First-principles data

According to HISS, MgGa2SiN4 (space group I-42m) has a calculated band gap of 5.13 eV.

According to HSE06, BaZn2Ge2 (space group Fmmm) has a calculated band gap of 0.00 eV.

At the HISS level, intermetallic Sr2LaNi (space group P4mm, no. 99) shows a density of states within about 0.2 eV of the Fermi level of 0.822 states/eV per atom and a mean Fermi velocity of 3.084 10⁵ m/s.

At the PBEsol level, Al2B4N3P3 (space group C222, no. 21) (uniaxial [100] strain of +1.5%) shows a lowest optical phonon at the zone centre (negative if imaginary) of 172.5 cm⁻¹, a mean lattice thermal conductivity at 300 K of 25.21 W/(m K) and a mean lattice thermal conductivity at 300 K with a single isotope of each element of 25.41 W/(m K).

According to HSE06, GeClBr (space group Pmn21, no. 31) has a calculated smallest direct gap of 2.931 eV.

At the GFN1-xTB (tight binding) level, 10H-SiC (space group P3m1, no. 156) (at p = 8 GPa) shows a volume of 10.9 Å³ per atom. Measurements on SiC (P3m1) at ambient pressure find a volume of 10.34 Å³/atom (diffraction).

At the r²SCAN level, intermetallic MgAuZn2 (space group I4/mmm, no. 139) shows a resistivity times mean free path, ρλ (in the basal plane) of 12.04 10⁻¹⁶ Ω m² and a resistivity times mean free path, ρλ (along c) of 17.34 10⁻¹⁶ Ω m².

According to r²SCAN, VIr3 (space group Pm-3m) has an elastic constant C44 of 282.1 GPa, a Poisson's ratio (Hill average) of 0.230, a longitudinal speed of sound in a polycrystal of 5.922 km/s, a transverse speed of sound in a polycrystal of 3.506 km/s and an elastic Debye temperature of 481.0 K.

According to HSE06, intermetallic MgPtCuPb (space group F-43m, no. 216) (remark: without LO-TO splitting) has a highest zone-center phonon of 217 cm⁻¹.

At the PBEsol level, barium rhodium phosphide (BaRh2P2) (space group I4/mmm, no. 139) shows a volume of 19.2 Å³ per atom.

At the HSE06 level, hexagonal WSi2 (space group P6222, no. 180) (+2% biaxial strain in (10-10), no Poisson relaxation) shows a calculated band gap of 0.35 eV. When WSi2 (hexagonal, P6222) is measured, the band gap is 0.4 eV (film, from temperature dependence of resistivity, resistivity versus temperature).

At the PBEsol level, TlScF6 (space group R-3) (remark: without LO-TO splitting) shows a highest zone-center phonon of 581 cm⁻¹.